CaCdF4 (space group I41/amd)
functional: HSE06
remark: doubtful: it includes the strain energy of another functional's geometry
ΔHf: -3.20 eV atom⁻¹

BeAg2GeS4 (space group I-4), +1.12% shear strain between [110] and [001]
functional: r2SCAN
total (electronic + ionic) dielectric constant: 9.1

BeCdSe2 (space group P-4m2), in the BeZnSe2 lattice
functional: HSE06
calculated band gap Eg: 3.05 eV

Hg2Mg2S3Se (space group Pmm2)
functional: HSE06
calculated band gap Eg: 1.76 eV

VBiO5 (space group C2/c)
functional: r2SCAN
remark: doubtful
hole effective mass mh* harmonically averaged over directions: 3.337 m₀

In2GaAlP4 (space group P3m1), 8 GPa
functional: PBEsol+SOC
lowest Γ-point phonon frequency excluding acoustic modes (imaginary reported as negative): 34.86 1/cm

Y2ScInO (space group P4/mmm)
functional: PBEsol
bulk resistivity × MFP, basal plane: 13.81 10⁻¹⁶ Ω m²
ρ0 × λ (∥ c): 14.80 10⁻¹⁶ Ω m²
νH: 0.252
longitudinal wave velocity of the polycrystalline aggregate: 5.329 km/s
speed of sound (shear waves, polycrystal): 3.070 km/s
Debye characteristic temperature from elastic data: 375.4 K

CdPbSeTe (space group P3m1)
functional: LAK
hole effective mass mh* harmonically averaged over directions: 0.669 m₀

In3Ni2 (space group Immm)
functional: HSE06
mean atomic volume: 18.2 Å³/atom
lab value: In3Ni2 (P-3m1): volume = 17.65 Å³/atom (diffraction)

InAl2AsP2 (space group P3m1)
functional: PBE0
calculated minimum direct band gap: 3.161 eV

In2Al2N3As (space group Pmm2), on the lattice of Ga2Al2N3As
functional: r2SCAN
DOS within ~0.2 eV of EF: 0.074 states/eV per atom

SrNiSeO6 (space group P312)
functional: HISS+SOC
lowest Γ-point phonon frequency excluding acoustic modes (imaginary reported as negative): 130.4 1/cm

RuIr2Ag (space group P3m1)
functional: MACE-MPA-0 (machine-learned potential)
lowest Γ-point phonon frequency excluding acoustic modes (imaginary reported as negative): 57.58 1/cm

rock-salt PbTe (space group Fm-3m), uniaxial strain ε = +3.6% along [111]
functional: r2SCAN+rVV10
mean atomic volume: 34.7 Å³/atom
lab value: unstrained PbTe (Fm-3m): volume = 33.60 Å³/atom (diffraction)

SrGeN2O8 (space group C2/m)
functional: MACE-MPA-0 (machine-learned potential)
remark: without LO-TO splitting
top zone-centre optical mode: 1137 1/cm

Cd2In2O5 (space group R3m)
functional: MACE-MPA-0 (machine-learned potential)
lowest Γ-point phonon frequency excluding acoustic modes (imaginary reported as negative): 38.83 1/cm

TaSi2C3 (space group P3m1), uniaxial strain ε = +2% along [0001]
functional: PBEsol
calculated band gap Eg: 0.00 eV

BaPt2As (space group I-42d)
functional: optB88-vdW
ΔHf: -0.78 eV atom⁻¹

La4CuZn (space group P4/mmm)
functional: HSE06
calculated band gap Eg: 0.00 eV

ScAgIn2 (space group Fm-3m)
functional: HSE06
K0: 66 GPa

CaZrHf2O7 (space group C2)
functional: PBEsol
effective mass of electrons: 0.51 m₀

CdAl4Sb4S (space group R3m)
functional: PBEsol
lowest Γ-point phonon frequency excluding acoustic modes (imaginary reported as negative): 32.36 1/cm

HgPb2ZnTe4 (space group C2/m)
functional: r2SCAN
average distance from the Pb site to its 6 nearest neighbors: 3.248 Å

CuIn4AlTe8 (space group P-42m)
functional: PET-OMAD-S (machine-learned potential)
lowest Γ-point phonon frequency excluding acoustic modes (imaginary reported as negative): 35.39 1/cm
orientation-averaged phonon thermal conductivity at 300 K: 1.829 W/(m·K)
basal-plane (⊥ c) lattice thermal conductivity at T = 300 K: 1.829 W/(m·K)
c-axis phonon thermal conductivity κph at T = 300 K: 1.831 W/(m·K)
average κL at 300 K (isotopically pure): 1.843 W/(m·K)

Ta4Pt (space group Fmmm)
functional: HSE06
mean atomic volume: 17.4 Å³/atom

ZrSnSe2Te2 (space group C2/m)
functional: LDA
DOS within ~0.4 eV of EF: 0.234 states/eV per atom

Ca2CdTe2S (space group Immm)
functional: SevenNet-0 (machine-learned potential)
lowest Γ-point phonon frequency excluding acoustic modes (imaginary reported as negative): -71.54 1/cm

Cs3Rb3Au2Br4 (space group C2/m)
functional: PBEsol
remark: doubtful
hole effective mass mh* harmonically averaged over directions: 1.571 m₀

Li3ScPd4 (space group Im-3m)
functional: LDA
ΔHf: -0.59 eV atom⁻¹

In2O3 (space group Pnma)
functional: MACE-MPA-0 (machine-learned potential)
ΔHf: -1.53 eV atom⁻¹
lab value: In2O3 (C-M2O3 type, Ia-3): formation enthalpy = -926 kJ/mol (298 K)

InGa2Al2Sb5 (space group I-4m2)
functional: PBEsol
ΔHf: -0.09 eV atom⁻¹

Ag2Al7 (space group P-31m)
functional: PET-OMat-S (machine-learned potential)
Voigt–Reuss–Hill shear modulus: 22.91 GPa
Young's modulus E in the Hill approximation: 62.68 GPa
elastic stiffness coefficient c11: 110.0 GPa
elastic stiffness coefficient c12: 57.34 GPa
elastic stiffness coefficient c13: 69.44 GPa
elastic stiffness coefficient c33: 100.8 GPa